First-principles data

We ran WC on the (0001) hcp hafnium metal surface (7.6 Å thick film) and found that its workfunction is 4.35 eV. As measured, Hf (P63/mmc) has a work function of 3.9 eV (commercially pure, 0.2-3% Zr). We ran LAK on the Va(Al)^0 defect in α-sodium aluminum dioxide (+1.2% biaxial epitaxial strain on (0001) (ordered-phase indexing), 28-atom simulation cell) and found that its calculated largest gap near E_F is 4.893 eV and its calculated gap between the highest occupied and lowest unoccupied levels is 0.033 eV. When the Va(C)^0 defect (next to 4 Hf and 2 Nb) in HfNbC2 (P4/mmm, #123) (32-atom cell, chemical potentials of the pure elements) is calculated with r2SCAN, the energy of formation is 1.40 eV. When Cd substituting for Al (next to 2 Cu and 5 Pt) in Pt3CuAl4 (R3) (25% Cd) is calculated with PBE (remark: doubtful: the average over energy may be far from the value at the Fermi level itself, and can even change the other way), the average DOS within approximately ±0.4 eV of the Fermi level is 0.239 states/eV per atom. We ran PBEsol on Pt4S2Se3Te3 (P3m1, #156) and found that its average DOS within approximately ±0.4 eV of the Fermi level is 0.337 states/eV per atom. We ran PBE on the (100) GdRuPdSi2 surface (I-4m2, #119) (6.1 Å thick film) (remark: doubtful) and found that its average DOS within approximately ±0.2 eV of the Fermi level is 0.696 states/eV per atom and its spin polarization ratio near the Fermi energy is -10.01 %. We ran r2SCAN on the (11-20) surface of TaMoN2 (P3m1) (9.2 Å film) and found that its workfunction is 3.74 eV. We ran MACE-MPA-0 (machine-learned potential) on Co2PdNi4 (C2/m, #12) and found that its mean atomic volume is 11.7 Å^3/atom. When a sheet of MoSeTe (P-3m1, #164) (N = 3 layers) is calculated with revTPSS, the calculated electronic band gap is 0.54 eV. We ran PBEsol on a sheet of Cr2BrCl5 and found that its highest spin moment of any atom is 2.846 Bohr magnetons. When AlInP2 (P-4m2, #115) is calculated with MACE-MPA-0 (machine-learned potential), the alloy formation enthalpy from the F-43m parent compounds InP and AlP is 9.682 meV/atom. We ran PBE0@PBE on the Se(S)^0 defect (site 5 of 7) in W4S7Se (Pm, #6) (24-atom simulation cell) and found that its calculated largest gap near E_F is 1.994 eV and its calculated gap between the highest occupied and lowest unoccupied levels is 1.994 eV. We ran PBE on the (11-20) surface of TaAl (P-6m2) (5.9 Å film) and found that its average DOS within approximately ±0.2 eV of the Fermi level is 0.734 states/eV per atom. When TiNbAlC (P-6m2, #187) is calculated with r2SCAN, the formation energy from the elements is -0.76 eV per atom. We ran PBE on δ′-dititanium nitride and found that its mean atomic volume is 12.8 Å^3/atom. As measured, Ti2N (I41/amd) has a volume of 12.58 Å³/atom (diffraction). We ran PBEsol on AlB2N3 (I-4m2, #119) (remark: doubtful) and found that its effective mass of electrons is 0.43 m_e.